Simulation summary

HfMoCSi (R3m); DFT-PBEsol; volume: 14.0 Å³ per atom
Ge2ScGaS5 (P3m1), P = 6 GPa; rev-vdW-DF2; volume: 18.2 Å³ per atom
InGa3Te2Se2 (P3m1); r²SCAN+D3(BJ)-ATM; volume: 28.8 Å³ per atom
Ag2Al2SeS3 (C2), biaxial ε∥ = +3%, (001) plane; DFT-PBEsol; volume: 21.9 Å³ per atom
GeSi3O8 (P321); DFT-PBEsol; volume: 16.3 Å³ per atom
NiSi (Pmmn), +3.6% biaxial strain in the (010) plane; SevenNet-0 (machine-learned potential) (remark: doubtful: it relaxed to a cell whose proportions differ from the given one's by over 8%); volume: 11.8 Å³ per atom [experiment: unstrained NiSi (Pnma): volume = 12.10 Å³/atom (diffraction)]
VRh2Sn (I4/mmm), biaxial ε∥ = +0.5%, (001) plane; PET-OMat-S (machine-learned potential); volume: 15.5 Å³ per atom [experiment: unstrained VRh2Sn (I4/mmm): volume = 15.04 Å³/atom (diffraction)]
NaCl-type AgF, biaxial ε∥ = +0.75%, (001) plane; PET-MAD-S 1.6 (machine-learned potential); volume: 15.0 Å³ per atom [experiment: unstrained AgF (Fm-3m): volume = 14.89 Å³/atom (diffraction)]
CsPbBr3 (I4/mcm); PET-OMAD-S (machine-learned potential); volume: 39.1 Å³ per atom [experiment: CsPbBr3 (Pnma): volume = 39.66 Å³/atom (293 K, diffraction)]
stannite-type Ag2ZnSnS4, biaxial ε∥ = +0.75%, (110) plane; PET-MAD-S 1.6 (machine-learned potential); volume: 23.1 Å³ per atom
Sr3ZrTi2O9 (P-3m1), uniaxial strain ∥ [0001]: +3%; DFT (LDA); volume: 12.4 Å³ per atom
RuFe2Pt (P4/mmm), uniaxial strain ∥ [110]: -0.8%; PET-OMat-S (machine-learned potential); volume: 13.1 Å³ per atom
Co (I4/mmm); DFT-r2SCAN (remark: doubtful: it relaxed to a cell whose proportions differ from the given one's by over 8%); volume: 11.0 Å³ per atom [experiment: Co (Fm-3m): volume = 11.17 Å³/atom (diffraction)]
B1 KCl; SevenNet-0 (machine-learned potential); volume: 32.3 Å³ per atom [experiment: volume = 31.15 Å³/atom (diffraction)]
Ti5AlSiC3 (R3m); DFT-PBEsol; volume: 12.5 Å³ per atom
rocksalt HfN, biaxial ε∥ = +1.5%, (001) plane; DFT-PBEsol; volume: 11.6 Å³ per atom [experiment: unstrained HfN (Fm-3m): volume = 11.53 Å³/atom (diffraction)]
4H-ZnSe (P63mc); PET-OMAD-S (machine-learned potential); volume: 22.4 Å³ per atom [experiment: ZnSe (F-43m): volume = 22.76 Å³/atom (diffraction)]
Ag2Se (P21/c); DFT-PBE; volume: 21.8 Å³ per atom [experiment: Ag2Se (P212121): volume = 19.80 Å³/atom (diffraction)]
Hf4ZrS10 (C2/m); SevenNet-l3i5 (machine-learned potential); volume: 19.5 Å³ per atom
AgCu3OS (R3m); MACE-MPA-0 (machine-learned potential) (remark: doubtful: it relaxed to a cell whose proportions differ from the given one's by over 8%); volume: 17.7 Å³ per atom
Ba2PCl (R-3m); revPBE+D3(BJ); volume: 34.9 Å³ per atom [experiment: volume = 35.15 Å³/atom (diffraction)]
RbAsF6 (R-3); SevenNet-l3i5 (machine-learned potential); volume: 16.6 Å³ per atom
SnSi3Ge4 (Amm2), +1.2% biaxial strain in the (010) plane; GFN1-xTB (tight binding); volume: 24.5 Å³ per atom
Ga3Sc2InN6 (P3m1); DFT-PBE; volume: 10.9 Å³ per atom
β-Ge3N4, P63 starting geometry; DFT-PBE; volume: 12.9 Å³ per atom
WMo3N4 (C2/m); DFT-PBE; volume: 10.1 Å³ per atom
PdTe2 (P-3m1), at 8 GPa; DFT-PBEsol; volume: 22.3 Å³ per atom [experiment: PdTe2 (P-3m1) at ambient pressure: volume = 23.90 Å³/atom (113 K, diffraction)]
Al3Te2S (I4/mmm), P = 3 GPa; DFT-PBEsol; volume: 21.1 Å³ per atom
hexagonal Gd2O3, biaxial ε∥ = -1%, (0001) plane; PET-OMat-S (machine-learned potential); volume: 14.3 Å³ per atom [experiment: unstrained Gd2O3 (Ia-3): volume = 15.70 Å³/atom (diffraction)]
Sn2AlTaO6 (P4/mmm); revPBE; volume: 12.5 Å³ per atom
rhombohedral Al4C3 (R-3m), uniaxial strain ∥ [0001]: +3%; DFT-PBEsol; volume: 11.8 Å³ per atom [experiment: unstrained Al4C3 (R-3m): volume = 11.42 Å³/atom (diffraction)]
orthorhombic NiGe (Pnma), -2% biaxial strain in the (010) plane; DFT-PBE; volume: 13.5 Å³ per atom [experiment: unstrained NiGe (Pnma): volume = 13.40 Å³/atom (diffraction)]